Computed values

[optB86b-vdW] NiZn in No. 166: V/N = 12.6 Å³/atom [observed: NiZn (Pm-3m): volume = 12.30 Å³/atom (diffraction)]
[WC] 3C-SiC in F-43m, -0.5% biaxial strain in the (111) plane: V/N = 10.2 Å³/atom [observed: unstrained SiC (F-43m): volume = 10.35 Å³/atom (diffraction)]
[r²SCAN+SOC] Ga2AlBP4 in P3m1: V/N = 18.2 Å³/atom
[DFT (r2SCAN)] Ga2Cu2STe3 in No. 5, +2% biaxial strain in the (001) plane: V/N = 25.5 Å³/atom
[DFT (PBEsol)] alpha-germanium nitride, -2.4% uniaxial strain along [11-20]: V/N = 12.3 Å³/atom
[SOGGA11] KRbTeSe in No. 156: V/N = 52.8 Å³/atom
[OFR2] SrTiPt2 in Cmmm: V/N = 19.4 Å³/atom
[DFT (PBEsol)] Ir2SrB2 in No. 70: V/N = 15.1 Å³/atom [observed: volume = 15.19 Å³/atom (diffraction)]